DFT results

HSE06 hybrid DFT run on germanium(IV) sulfide (I-42d, #122), -2.4% [110] uniaxial strain finished: average volume per atom = 24.3 Å^3/atom; vs experimental value: unstrained GeS2 (I-42d): volume 22.88 Å³/atom (diffraction)
optPBE-vdW run on Zr2CuSn (P4/mmm) finished: lowest zone-center optical phonon frequency (negative if imaginary) = 86.84 cm-1